Relaxed structures from a DFT study of interstitial P in Sb2S3 (Pnma)

They can include metastable forms and reference structures, such as a clean host or a free molecule. Learned potentials proposed many of the starting structures, and made any amorphous part.

A periodic cell (PS36Sb24, charge -3), relaxed in r2SCAN+rVV10 with forces of up to 0.22 eV/Å left:
61
Lattice="0 0 -11.2231 0 -11.4668 0 -11.522 0 0" pbc="T T T"
Sb -7.516 -10.281 -11.197
Sb -3.903 -10.315 -11.1
Sb -2.064 -7.095 -10.646
Sb -9.693 -7.006 -10.451
S -6.13 -1.381 -10.482
S -1.823 -1.476 -10.35
Sb -5.894 -5.967 -10.218
S -9.77 -1.436 -10.243
S -5.721 -9.26 -9.588
S -1.854 -9.346 -9.588
S -9.499 -9.207 -9.42
Sb -4.421 -3.436 -9.288
Sb -7.81 -2.457 -9.104
Sb -0.131 -2.578 -9.02
P -3.926 -6.835 -8.874
S -11.507 -6.379 -8.78
S -7.761 -6.092 -8.54
S -3.039 -5.136 -8.081
S -7.762 -0.487 -7.483
S -3.864 -0.569 -7.364
S -0.066 -0.536 -7.426
Sb -11.419 -8.382 -7.189
Sb -7.575 -8.27 -7.21
Sb -3.792 -8.665 -7.006
S -9.611 -3.433 -6.554
S -5.849 -3.411 -6.607
S -1.87 -3.24 -6.435
S -1.886 -7.329 -5.988
S -9.526 -7.211 -5.966
S -5.601 -7.223 -5.958
Sb -5.749 -1.077 -5.791
Sb -9.741 -1.123 -5.717
Sb -2.098 -0.944 -5.59
Sb -7.733 -4.554 -4.886
Sb -0.092 -4.516 -4.856
Sb -3.802 -4.434 -4.929
S -11.502 -10.039 -4.653
S -7.613 -9.97 -4.592
S -3.833 -10.024 -4.446
S -3.911 -2.156 -3.904
S -11.492 -2.262 -3.836
S -7.705 -2.339 -3.758
Sb -1.859 -8.962 -3.268
Sb -9.544 -8.998 -3.171
Sb -5.845 -8.85 -3.175
S -5.74 -5.184 -3.155
S -9.651 -5.21 -3.13
S -1.962 -5.122 -3.114
S -9.577 -11.119 -1.891
S -1.819 -11.028 -1.844
S -5.745 -10.941 -1.791
Sb -5.933 -3.093 -1.786
Sb -9.699 -3.127 -1.722
Sb -1.844 -3.042 -1.45
S -7.697 -8.106 -1.23
S -3.766 -8.157 -1.101
S -11.388 -8.142 -1.062
S -11.52 -4.331 -0.358
S -3.754 -4.333 -0.393
S -7.768 -4.237 -0.443
Sb -11.505 -10.49 -0.154

A periodic cell (PS36Sb24, charge -2, atomic moments summing to 0.5 μB), relaxed in r2SCAN+rVV10 with forces of up to 0.16 eV/Å left:
61
Lattice="0 0 -11.2231 0 -11.4668 0 -11.522 0 0" pbc="T T T"
Sb -9.681 -7.012 -10.558
Sb -1.943 -7.01 -10.621
Sb -5.902 -6.867 -10.59
S -6.14 -1.226 -10.474
S -1.834 -1.412 -10.267
S -9.701 -1.449 -10.181
S -1.872 -9.319 -9.673
S -5.798 -9.195 -9.649
S -9.633 -9.233 -9.505
Sb -4.174 -2.938 -9.229
Sb -7.669 -2.535 -9.097
Sb -0.085 -2.546 -8.975
P -3.861 -6.679 -8.937
S -7.703 -6.284 -8.803
S -0.045 -6.348 -8.811
S -3.139 -4.967 -8.084
S -7.707 -0.55 -7.406
S -0.019 -0.537 -7.36
S -3.88 -0.602 -7.283
Sb -11.473 -8.336 -7.246
Sb -7.651 -8.312 -7.246
Sb -3.811 -8.518 -7.123
S -9.601 -3.493 -6.516
S -5.827 -3.437 -6.464
S -1.81 -3.28 -6.35
S -1.922 -7.269 -5.978
S -9.568 -7.176 -6.036
S -5.681 -7.191 -6.034
Sb -9.629 -1.184 -5.699
Sb -5.757 -1.108 -5.64
Sb -2.046 -0.993 -5.541
Sb -3.793 -4.442 -4.87
Sb -7.662 -4.554 -4.808
S -7.67 -9.971 -4.667
Sb -0.016 -4.543 -4.736
S -0.028 -10.013 -4.619
S -3.89 -9.98 -4.518
S -3.86 -2.18 -3.818
S -11.469 -2.306 -3.691
S -7.716 -2.341 -3.719
Sb -9.62 -8.985 -3.257
Sb -1.904 -8.894 -3.32
Sb -5.846 -8.838 -3.34
S -5.702 -5.192 -3.069
S -9.604 -5.255 -3.016
S -1.957 -5.168 -3.016
S -9.568 -11.105 -1.937
S -1.924 -10.984 -1.866
S -5.806 -10.913 -1.886
Sb -9.621 -3.17 -1.627
Sb -5.858 -3.124 -1.633
Sb -1.856 -3.1 -1.498
S -11.438 -8.175 -1.169
S -7.774 -8.059 -1.177
S -3.849 -8.077 -1.132
S -7.651 -4.281 -0.293
S -0.006 -4.286 -0.283
S -3.878 -4.255 -0.229
Sb -0.026 -10.46 -0.113
Sb -7.66 -10.371 -0.137
Sb -3.863 -10.318 -0.089

A periodic cell (PS36Sb24, charge +1), relaxed in r2SCAN+rVV10 with forces of up to 0.12 eV/Å left:
61
Lattice="0 0 -11.2231 0 -11.4668 0 -11.522 0 0" pbc="T T T"
P -7.146 -1.759 -10.853
S -5.109 -1.394 -10.641
Sb -9.546 -6.859 -10.469
Sb -5.675 -6.87 -10.468
Sb -1.846 -6.886 -10.523
S -1.96 -1.541 -10.105
S -9.863 -1.49 -9.96
S -9.531 -9.128 -9.518
S -5.696 -9.124 -9.485
S -1.839 -9.137 -9.488
Sb -3.826 -2.703 -8.897
Sb -0.154 -2.723 -8.863
S -11.421 -6.229 -8.725
S -7.628 -6.207 -8.708
S -3.769 -6.232 -8.738
Sb -8.029 -2.604 -8.628
S -3.894 -0.633 -7.396
S -0.1 -0.645 -7.305
S -7.716 -0.533 -7.31
Sb -3.764 -8.274 -7.225
Sb -11.435 -8.248 -7.203
Sb -7.608 -8.241 -7.229
S -5.791 -3.508 -6.553
S -1.956 -3.518 -6.488
S -9.691 -3.472 -6.45
S -5.674 -7.173 -5.958
S -9.522 -7.162 -5.905
S -1.837 -7.158 -5.947
Sb -2.001 -1.175 -5.662
Sb -5.814 -1.22 -5.606
Sb -9.726 -1.197 -5.486
Sb -3.828 -4.653 -4.881
Sb -7.719 -4.61 -4.837
Sb -0.035 -4.636 -4.721
S -11.484 -10.046 -4.591
S -7.644 -10.014 -4.58
S -3.802 -10.026 -4.613
S -3.849 -2.393 -3.831
S -7.688 -2.337 -3.809
S -0.023 -2.326 -3.762
Sb -5.729 -8.882 -3.355
Sb -1.883 -8.953 -3.342
Sb -9.559 -8.921 -3.325
S -5.793 -5.331 -3.111
S -9.56 -5.199 -2.966
S -1.919 -5.239 -3.038
Sb -5.513 -3.224 -1.893
S -9.538 -10.946 -1.777
S -5.674 -10.888 -1.825
S -1.858 -10.95 -1.784
Sb -9.655 -3.074 -1.665
Sb -1.898 -3.217 -1.483
S -7.61 -7.973 -1.119
S -11.458 -7.999 -1.023
S -3.761 -7.912 -1.045
S -3.794 -4.403 -0.348
S -11.479 -4.27 -0.274
S -7.548 -3.891 -0.234
Sb -7.608 -10.233 -0.132
Sb -3.751 -10.181 -0.075
Sb -11.471 -10.244 -0.004

A periodic cell (PS36Sb24, atomic moments summing to 0.6 μB), relaxed in r2SCAN+rVV10 with forces of up to 0.17 eV/Å left:
61
Lattice="0 0 -11.2231 0 -11.4668 0 -11.522 0 0" pbc="T T T"
Sb -5.661 -6.938 -10.573
Sb -1.798 -6.962 -10.524
Sb -9.477 -6.949 -10.538
S -5.785 -1.45 -10.171
S -9.634 -1.448 -10.163
S -1.946 -1.43 -10.128
S -9.523 -9.22 -9.587
S -1.833 -9.241 -9.566
S -5.63 -9.186 -9.537
Sb -7.707 -2.528 -8.861
Sb -3.871 -2.526 -8.867
Sb -0.015 -2.541 -8.862
S -7.589 -6.344 -8.827
S -3.745 -6.281 -8.807
S -11.464 -6.3 -8.729
S -7.705 -0.492 -7.41
S -3.874 -0.491 -7.385
S -0.019 -0.517 -7.375
Sb -7.559 -8.418 -7.305
Sb -3.867 -8.312 -7.325
Sb -11.276 -8.298 -7.199
S -9.612 -3.411 -6.62
S -5.806 -3.376 -6.624
S -1.95 -3.387 -6.575
S -5.756 -7.247 -6.062
S -9.338 -7.251 -6.032
Sb -9.667 -1.142 -5.599
Sb -5.819 -1.1 -5.642
Sb -1.967 -1.111 -5.591
S -2.75 -6.884 -5.533
P -0.746 -7.151 -5.171
Sb -7.686 -4.503 -4.849
Sb -0.027 -4.448 -4.793
Sb -3.881 -4.344 -4.774
S -11.406 -10.154 -4.551
S -7.602 -10.071 -4.625
S -3.757 -10.074 -4.6
S -7.699 -2.25 -3.864
S -3.868 -2.079 -3.78
S -0.006 -2.118 -3.815
Sb -5.662 -8.973 -3.368
Sb -9.52 -8.987 -3.348
Sb -1.832 -9.035 -3.192
S -9.636 -5.192 -3.118
S -5.785 -5.176 -3.08
S -1.939 -5.05 -3.072
S -1.841 -11.093 -1.759
S -9.488 -11 -1.816
S -5.697 -10.98 -1.837
Sb -9.598 -3.184 -1.553
Sb -5.77 -3.168 -1.537
Sb -1.908 -3.074 -1.502
S -11.459 -8.119 -1.105
S -7.594 -8.059 -1.055
S -3.743 -8.103 -1.099
S -11.517 -4.273 -0.305
S -7.682 -4.31 -0.307
S -3.82 -4.254 -0.309
Sb -7.607 -10.357 -0.111
Sb -11.442 -10.357 -0.029
Sb -3.748 -10.35 -0.043

A periodic cell (PS36Sb24, atomic moments summing to 0.6 μB), relaxed in r2SCAN+rVV10 with forces of up to 0.11 eV/Å left:
61
Lattice="0 0 -11.2231 0 -11.4668 0 -11.522 0 0" pbc="T T T"
Sb -3.761 -10.218 -11.216
Sb -7.652 -10.262 -11.13
Sb -1.857 -6.835 -10.472
Sb -9.546 -6.838 -10.406
Sb -5.683 -6.842 -10.443
S -9.697 -1.462 -10.256
S -5.832 -1.494 -10.227
S -1.99 -1.465 -10.248
S -9.566 -9.095 -9.392
S -5.679 -9.117 -9.429
S -1.887 -9.084 -9.406
Sb -7.769 -2.595 -9.022
Sb -3.902 -2.65 -9.039
Sb -0.077 -2.579 -9.013
S -11.441 -6.18 -8.69
S -3.808 -6.123 -8.726
S -7.589 -6.232 -8.632
S -7.775 -0.571 -7.494
S -3.898 -0.649 -7.466
S -0.069 -0.565 -7.432
Sb -3.719 -8.212 -7.278
Sb -7.593 -8.284 -7.177
Sb -11.397 -8.23 -7.223
S -5.81 -3.666 -6.779
S -1.954 -3.603 -6.738
S -9.642 -3.502 -6.672
S -1.794 -7.075 -6.001
S -9.506 -7.159 -5.905
S -5.639 -7.329 -5.828
Sb -5.846 -1.383 -5.804
Sb -1.981 -1.294 -5.761
Sb -9.649 -1.237 -5.712
P -2.824 -10.022 -5.296
Sb -3.903 -4.662 -4.975
Sb -7.762 -4.642 -4.909
Sb -0.077 -4.589 -4.943
S -11.303 -9.997 -4.547
S -7.719 -10.006 -4.454
S -4.481 -10.691 -4.329
S -3.923 -2.395 -3.997
S -7.736 -2.376 -3.914
S -0.039 -2.323 -3.932
Sb -1.649 -8.808 -3.407
Sb -5.862 -8.903 -3.178
Sb -9.53 -8.844 -3.242
S -5.798 -5.263 -3.163
S -1.958 -5.229 -3.174
S -9.648 -5.25 -3.143
S -1.857 -10.821 -1.802
S -9.572 -10.878 -1.69
Sb -9.616 -3.217 -1.679
Sb -5.781 -3.225 -1.695
Sb -1.939 -3.208 -1.685
S -5.802 -10.908 -1.605
S -7.619 -8.02 -0.958
S -3.776 -7.95 -0.96
S -11.438 -7.934 -0.884
S -7.691 -4.305 -0.384
S -3.85 -4.307 -0.398
S -0.031 -4.3 -0.384
Sb -11.481 -10.247 -0.012

A periodic cell (PS36Sb24, charge -3), relaxed in r2SCAN+rVV10 with forces of up to 0.16 eV/Å left:
61
Lattice="0 0 -11.2231 0 -11.4668 0 -11.522 0 0" pbc="T T T"
Sb -3.867 -10.366 -11.09
Sb -0.129 -10.344 -11.105
S -3.915 -4.725 -11.147
S -0.323 -4.591 -10.913
Sb -5.768 -7.016 -10.409
Sb -1.95 -6.822 -10.411
S -5.821 -1.563 -10.355
Sb -9.653 -7 -10.35
S -9.549 -1.498 -10.341
S -1.81 -1.522 -10.343
S -9.631 -9.277 -9.368
S -5.792 -9.291 -9.401
S -1.97 -9.326 -9.439
Sb -7.647 -2.634 -8.913
Sb -3.812 -2.636 -8.891
Sb -0.048 -2.647 -8.915
S -3.881 -6.361 -8.609
S -0.043 -6.406 -8.572
S -7.729 -6.341 -8.609
S -3.797 -0.43 -7.706
S -7.667 -0.462 -7.644
S -11.453 -0.421 -7.593
Sb -7.665 -8.371 -7.118
Sb -3.835 -8.374 -7.07
Sb -0.048 -8.442 -7.092
S -1.947 -3.353 -6.947
S -5.633 -3.325 -6.949
S -9.514 -3.367 -6.84
S -9.626 -7.326 -5.874
Sb -9.58 -1.082 -5.883
Sb -5.705 -1.104 -5.885
Sb -1.907 -1.136 -5.88
S -5.741 -7.247 -5.844
S -1.928 -7.248 -5.831
Sb -7.575 -4.507 -5.035
Sb -11.349 -4.544 -4.908
S -7.735 -10.073 -4.525
S -3.876 -10.065 -4.498
S -0.065 -10.079 -4.464
S -11.493 -2.158 -4.261
S -7.531 -2.155 -4.289
S -3.796 -2.032 -4.124
Sb -3.727 -4.501 -3.802
S -9.416 -4.986 -3.371
Sb -9.641 -8.961 -3.218
Sb -5.818 -8.998 -3.223
Sb -1.96 -8.96 -3.207
S -6.145 -5.147 -3.025
S -1.177 -5.201 -2.91
S -9.638 -11.001 -1.754
S -5.814 -11.03 -1.739
S -1.971 -10.985 -1.694
P -3.658 -3.367 -1.458
Sb -1.078 -3.034 -1.408
Sb -9.366 -2.857 -1.368
Sb -6.42 -2.932 -1.446
S -7.734 -8.113 -0.961
S -3.916 -8.115 -0.933
S -0.028 -8.096 -0.948
S -7.93 -4.503 -0.144
Sb -7.747 -10.418 -0.017

A periodic cell (PS36Sb24, charge -3), relaxed in r2SCAN+rVV10 with forces of up to 0.17 eV/Å left:
61
Lattice="0 0 -11.2231 0 -11.4668 0 -11.522 0 0" pbc="T T T"
Sb -3.854 -10.434 -11.155
Sb -0.011 -10.194 -11.153
Sb -7.695 -10.257 -11.067
Sb -5.696 -6.838 -10.293
Sb -1.84 -6.841 -10.322
Sb -9.566 -6.822 -10.159
S -9.646 -1.54 -10.157
S -1.964 -1.53 -10.164
S -5.798 -1.561 -10.119
S -1.887 -9.135 -9.319
S -9.609 -9.11 -9.197
S -5.705 -9.064 -9.141
Sb -7.746 -2.691 -8.927
Sb -3.844 -2.639 -8.876
Sb -0.044 -2.619 -8.857
S -3.756 -6.176 -8.481
S -11.479 -6.242 -8.407
S -7.72 -6.175 -8.396
S -0.047 -0.524 -7.477
S -7.702 -0.638 -7.445
S -3.851 -0.57 -7.412
Sb -7.651 -8.324 -7.173
Sb -3.786 -8.289 -7.103
Sb -11.497 -8.368 -6.993
S -9.656 -3.491 -6.702
S -5.754 -3.467 -6.628
S -1.93 -3.48 -6.592
S -9.567 -7.271 -5.709
S -5.733 -7.258 -5.75
S -1.885 -7.191 -5.696
Sb -9.644 -1.187 -5.68
Sb -5.793 -1.198 -5.669
Sb -1.919 -0.921 -5.598
Sb -0.066 -4.501 -4.956
Sb -3.813 -4.501 -4.892
S -8.015 -10.391 -4.812
Sb -7.739 -4.582 -4.828
S -11.52 -10.276 -4.677
S -3.495 -10.249 -4.748
S -7.745 -2.267 -3.942
S -3.863 -2.249 -3.869
S -11.497 -2.294 -3.839
Sb -6.131 -9.025 -3.546
Sb -1.795 -8.985 -3.514
Sb -9.238 -8.815 -3.422
S -9.588 -5.216 -3.097
S -5.867 -5.08 -3.137
S -1.896 -5.125 -3.133
S -4.087 -7.576 -2.476
S -5.827 -10.864 -1.59
S -1.927 -10.914 -1.61
S -9.486 -10.837 -1.572
Sb -9.603 -3.196 -1.617
Sb -5.779 -3.129 -1.557
Sb -1.893 -3.141 -1.604
S -11.472 -7.894 -0.771
S -7.626 -7.906 -0.576
P -3.831 -7.97 -0.512
S -11.519 -4.305 -0.352
S -3.85 -4.298 -0.374
S -7.662 -4.302 -0.309

A periodic cell (PS72Sb48, charge +2, atomic moments summing to 0.5 μB), relaxed in r2SCAN+rVV10:
121
Lattice="0 11.4668 -11.2231 0 -11.4668 -11.2231 -11.522 0 -11.2231" pbc="T T T"
Sb -9.553 -1.263 -27.953
S -7.714 1.47 -27.049
S -7.655 -2.353 -26.263
Sb -9.628 2.558 -25.784
S -9.595 -5.258 -25.515
S -9.632 6.249 -25.517
S -9.642 0.508 -24.288
S -5.79 0.518 -24.267
Sb -9.607 -3.216 -24.005
Sb -5.737 -3.21 -24.002
S -7.71 3.418 -23.501
S -7.681 -4.3 -22.726
S -7.721 7.184 -22.715
Sb -7.734 1.124 -22.553
Sb -3.949 1.242 -22.454
Sb -5.789 4.557 -21.797
Sb -9.579 -6.82 -21.694
Sb -9.636 4.548 -21.744
S -9.615 -1.443 -21.399
S -5.76 -1.436 -21.369
S -1.867 -1.474 -21.315
S -9.679 10.014 -21.312
Sb -0.012 0.685 -20.968
S -5.757 2.252 -20.819
S -9.505 -9.13 -20.737
S -9.618 2.275 -20.743
S -2.07 2.35 -20.707
Sb -3.89 -2.555 -20.073
Sb -7.697 -2.536 -20.133
Sb -11.518 8.744 -20.07
Sb -7.623 8.898 -20.082
S -7.712 -6.282 -19.99
S -3.9 -6.303 -20.004
S -7.675 5.166 -20.001
S -3.863 5.213 -19.98
S -7.698 -0.519 -18.6
S -3.837 -0.548 -18.553
Sb -7.646 3.174 -18.475
S -7.695 10.904 -18.548
Sb -7.704 -8.305 -18.372
S -0.003 -0.737 -18.433
Sb -3.857 3.193 -18.366
Sb -0.019 3.223 -18.335
S -5.794 -3.452 -17.815
S -1.966 -3.508 -17.764
S -9.625 -3.442 -17.834
S -9.575 7.953 -17.762
S -5.748 7.995 -17.799
S -1.972 -7.226 -17.258
S -9.597 4.242 -17.253
S -5.789 -7.153 -17.186
S -9.603 -7.147 -17.163
S -5.79 4.324 -17.175
S -1.961 4.341 -17.154
Sb -9.617 -1.176 -16.87
Sb -5.79 -1.182 -16.846
Sb -5.747 10.273 -16.841
Sb -1.975 -1.257 -16.729
Sb -7.713 -4.555 -16.038
Sb -3.885 -4.609 -16.048
Sb -0.009 -4.622 -16.039
Sb -7.658 6.848 -16.04
Sb -3.84 6.897 -16.045
S -0.018 1.474 -15.856
S -3.869 -10.043 -15.806
S -7.699 1.428 -15.807
S -3.851 1.473 -15.827
S -7.714 -2.291 -15.063
S -3.892 -2.344 -15.052
S -3.826 9.162 -15.05
S -0.014 -2.372 -15.024
Sb -1.961 -8.735 -14.839
Sb -9.606 2.74 -14.84
Sb -1.938 2.561 -14.569
Sb -5.785 -8.907 -14.533
Sb -5.786 2.564 -14.541
S -1.956 -5.252 -14.299
S -5.82 -5.24 -14.282
S -5.726 6.22 -14.274
S -1.906 6.243 -14.292
S -1.703 -10.817 -13.143
S -5.771 0.518 -13.051
S -1.918 0.513 -13.067
S -9.852 0.657 -13.15
Sb -9.639 -3.203 -12.799
Sb -5.814 -3.21 -12.776
Sb -1.952 -3.214 -12.782
Sb -1.913 8.264 -12.813
S -0.025 -7.967 -12.481
S -3.864 -8.013 -12.3
S -3.852 3.418 -12.281
S -7.708 3.458 -12.305
P -0.02 -10.009 -12.229
S -0.025 3.427 -12.248
S -3.876 -4.298 -11.504
S -0.018 -4.3 -11.522
S -3.821 7.189 -11.499
S -0.006 7.163 -11.498
Sb -3.833 1.123 -11.339
Sb -0.021 1.148 -11.282
Sb -7.626 1.241 -11.244
Sb -5.782 4.561 -10.582
Sb -1.99 -6.822 -10.452
Sb -1.94 4.545 -10.53
S -5.777 -1.425 -10.153
S -1.929 -1.442 -10.18
S -5.824 2.251 -9.61
S -1.948 2.275 -9.522
Sb -3.844 -2.533 -8.923
Sb -0.008 -2.539 -8.909
S -0.022 5.184 -8.756
S -0.021 -6.268 -8.742
S -3.855 -0.528 -7.369
S -0.018 -0.516 -7.392
Sb -0.021 3.085 -7.349
Sb -3.919 3.167 -7.262
S -1.927 -3.449 -6.604
Sb -1.93 -1.183 -5.638
Sb -0.016 -4.547 -4.846
S -0.023 1.557 -4.762
S -0.01 -2.296 -3.852

A periodic cell (PS72Sb48, charge -3), relaxed in r2SCAN+rVV10:
121
Lattice="0 11.4668 -11.2231 0 -11.4668 -11.2231 -11.522 0 -11.2231" pbc="T T T"
Sb -11.486 3.092 -29.67
Sb -9.59 -1.21 -28.016
S -7.744 1.44 -26.919
S -11.504 -2.307 -26.301
S -7.731 -2.303 -26.268
Sb -9.62 2.484 -25.554
Sb -5.86 2.555 -25.639
S -9.607 -5.251 -25.526
S -9.702 6.235 -25.526
S -9.723 0.414 -24.188
S -5.818 0.512 -24.161
Sb -9.549 -3.232 -24.025
Sb -5.789 -3.233 -24.022
S -11.426 -8.16 -23.593
S -7.819 3.372 -23.51
S -7.663 -4.34 -22.751
S -7.834 7.264 -22.817
S -11.448 -4.341 -22.701
Sb -3.957 1.133 -22.367
Sb -7.584 1.244 -22.278
Sb -9.695 4.514 -21.719
Sb -9.64 -6.978 -21.582
S -9.558 -1.482 -21.368
S -5.767 -1.523 -21.351
Sb -5.898 5.56 -21.424
S -9.827 10.069 -21.401
S -2.01 -1.492 -21.331
S -1.843 2.132 -20.846
S -5.71 2.236 -20.816
S -9.616 -9.249 -20.679
S -9.526 2.338 -20.593
Sb -7.834 9.009 -20.311
Sb -3.89 -2.634 -20.074
P -3.859 4.716 -20.117
Sb -7.698 -2.561 -20.048
S -7.723 -6.294 -19.91
S -3.899 -6.273 -19.871
S -7.756 5.413 -19.753
S -7.751 10.983 -18.656
S -7.7 -0.524 -18.575
S -3.877 -0.618 -18.542
S -0.066 -0.57 -18.549
Sb -7.728 -8.297 -18.353
Sb -7.607 3.247 -18.424
Sb -3.837 2.886 -18.279
Sb -11.5 3.146 -18.329
S -5.819 -3.486 -17.76
S -1.955 -3.5 -17.754
S -9.629 8.013 -17.794
S -5.831 8.111 -17.817
S -9.59 -3.425 -17.742
S -1.952 4.125 -17.161
S -9.541 4.299 -17.166
S -5.609 4.28 -17.169
S -9.653 -7.215 -17.129
S -5.834 -7.169 -17.099
S -1.918 -7.199 -17.128
Sb -5.754 10.468 -17.002
Sb -9.743 -1.094 -16.904
Sb -5.748 -1.22 -16.81
Sb -1.89 -1.231 -16.772
Sb -3.852 7.104 -16.241
Sb -7.697 6.936 -16.091
Sb -7.741 -4.593 -16.026
Sb -0.043 -4.606 -16.009
Sb -3.807 -4.621 -15.887
S -7.557 1.492 -15.853
S -0.066 1.378 -15.789
S -11.409 1.499 -15.847
S -3.915 -9.927 -15.691
S -3.828 1.35 -15.667
S -3.891 9.34 -15.114
S -3.883 -2.312 -15.013
S -7.702 -2.36 -14.919
Sb -1.892 2.516 -14.577
Sb -9.55 2.514 -14.542
Sb -5.75 2.564 -14.458
S -5.733 6.3 -14.385
S -1.999 6.276 -14.365
Sb -1.954 -8.923 -14.34
S -5.796 -5.248 -14.227
S -1.901 -5.173 -14.227
S -1.856 -11.072 -13.092
S -9.488 0.426 -13.13
S -5.737 0.523 -12.982
Sb -9.802 -3.151 -12.904
Sb -5.973 -3.079 -12.939
S -1.913 0.557 -12.912
Sb -2.005 8.23 -12.802
Sb -1.761 -2.979 -12.509
S -3.765 -8.145 -12.349
S -7.631 3.425 -12.258
S -3.846 3.411 -12.123
S -0.008 3.43 -12.117
S -3.719 -4.28 -11.585
S -3.894 7.109 -11.518
S -0.112 7.164 -11.53
Sb -0.011 -10.414 -11.388
Sb -7.658 1.098 -11.304
Sb 0.001 1.07 -11.247
Sb -3.841 1.172 -11.087
Sb -1.999 -7.08 -10.664
Sb -5.805 4.496 -10.493
S -6.144 -1.34 -10.426
S -1.748 -1.489 -10.273
Sb -1.981 4.558 -10.322
S -5.791 2.253 -9.446
S -1.984 2.27 -9.367
Sb -4.417 -3.375 -9.287
Sb -0.005 -2.56 -8.95
Sb -0.093 8.888 -8.857
S -0.016 -6.367 -8.732
S -0.016 5.192 -8.672
S -2.975 -5.082 -8.08
S -0.002 -0.485 -7.407
S -3.868 -0.447 -7.353
Sb -3.873 3.164 -7.108
S -1.871 -3.151 -6.435
Sb -2.145 -0.874 -5.56
Sb -0.101 -4.494 -4.85
S -0.013 -2.278 -3.767

A periodic cell (PS72Sb48, charge -1), relaxed in r2SCAN+rVV10:
121
Lattice="0 11.4668 -11.2231 0 -11.4668 -11.2231 -11.522 0 -11.2231" pbc="T T T"
Sb -9.542 -1.192 -28.041
Sb -11.467 -4.56 -27.248
S -7.826 1.225 -27.076
S -11.501 1.386 -26.914
S -11.472 -2.269 -26.287
S -7.662 -2.309 -26.331
Sb -9.55 2.506 -25.817
S -9.576 -5.211 -25.519
S -9.611 6.262 -25.523
S -5.692 0.545 -24.176
S -9.516 0.527 -24.107
Sb -9.569 -3.197 -23.985
Sb -5.745 -3.228 -23.978
S -11.504 3.417 -23.382
S -7.573 3.494 -23.297
P -3.832 3.383 -22.767
S -11.482 -4.291 -22.734
S -7.658 -4.332 -22.727
S -7.704 7.169 -22.732
Sb -3.828 0.86 -22.516
Sb -11.511 1.134 -22.455
Sb -11.478 -10.227 -22.34
Sb -7.717 1.236 -22.335
Sb -9.587 4.575 -21.553
Sb -9.593 -6.889 -21.55
Sb -5.762 4.626 -21.499
S -5.755 -1.515 -21.354
S -1.898 -1.516 -21.355
S -9.568 -1.481 -21.347
S -9.614 9.984 -21.344
S -9.592 -9.201 -20.646
S -9.589 2.264 -20.644
S -5.842 2.407 -20.368
S -1.822 2.409 -20.372
Sb -11.502 -2.587 -20.105
Sb -7.669 -2.588 -20.073
Sb -11.511 8.882 -20.061
Sb -7.688 8.877 -20.091
Sb -3.825 -2.566 -20.048
S -7.628 -6.312 -19.853
S -3.832 -6.277 -19.896
S -11.325 -6.202 -19.718
S -7.858 5.261 -19.714
S -3.832 5.287 -19.73
S -7.649 -0.539 -18.589
S -3.828 -0.516 -18.575
S -0.013 -0.535 -18.585
S -7.646 10.916 -18.613
Sb -7.656 3.16 -18.392
Sb -0.002 3.162 -18.396
Sb -7.662 -8.331 -18.274
Sb -3.831 3.196 -18.335
S -9.625 -3.451 -17.858
S -5.734 -3.436 -17.795
S -1.928 -3.436 -17.793
S -9.562 8.005 -17.85
S -5.745 7.986 -17.831
S -5.708 -7.223 -17.075
S -1.958 -7.222 -17.08
S -9.446 -7.225 -16.959
S -9.74 4.243 -16.958
S -5.805 4.243 -17.041
S -1.854 4.244 -17.044
Sb -5.739 10.264 -16.87
Sb -9.639 -1.183 -16.83
Sb -5.783 -1.165 -16.822
Sb -1.893 -1.159 -16.836
Sb -7.667 6.885 -16.095
Sb -7.727 -4.557 -16.035
Sb -3.841 -4.523 -16.047
Sb -3.834 6.872 -16.05
S -3.827 -10.07 -15.825
S -11.376 1.235 -15.847
S -7.687 1.387 -15.686
S -3.831 1.426 -15.69
S -7.712 -2.263 -15.081
S -3.828 9.146 -15.088
S -3.835 -2.289 -15.02
Sb -5.782 -8.949 -14.628
Sb -1.881 -8.935 -14.633
Sb -9.637 2.509 -14.589
Sb -5.767 2.526 -14.44
Sb -1.9 2.525 -14.445
S -5.845 -5.158 -14.325
S -1.827 -5.164 -14.32
S -5.758 6.241 -14.309
S -1.901 6.24 -14.309
S -3.846 -7.494 -13.492
S -1.965 -10.915 -12.955
S -9.677 0.527 -12.886
S -5.773 0.482 -12.945
S -1.893 0.484 -12.944
Sb -9.615 -3.2 -12.75
Sb -5.783 -3.164 -12.777
Sb -1.885 -3.168 -12.783
Sb -1.916 8.239 -12.753
S -7.681 3.415 -12.165
S -3.833 3.389 -12.197
S -0.087 -7.965 -12.072
S -3.836 -4.3 -11.559
S -3.829 7.128 -11.518
S 0 7.131 -11.502
Sb -7.683 1.135 -11.233
Sb -3.837 1.142 -11.163
Sb -5.771 4.507 -10.431
Sb -1.885 4.506 -10.428
Sb -1.898 -6.839 -10.278
S -5.76 -1.49 -10.164
S -1.913 -1.487 -10.167
S -5.735 2.241 -9.449
S -1.933 2.241 -9.445
Sb -3.834 -2.591 -8.933
S -0.031 5.153 -8.631
S -3.835 -0.568 -7.406
S -0.016 -0.551 -7.398
Sb -3.833 3.151 -7.21
Sb 0.001 3.132 -7.047
S -1.92 -3.48 -6.614
Sb -1.919 -1.209 -5.642
Sb -0.006 -4.58 -4.868
S -0.003 -2.304 -3.89
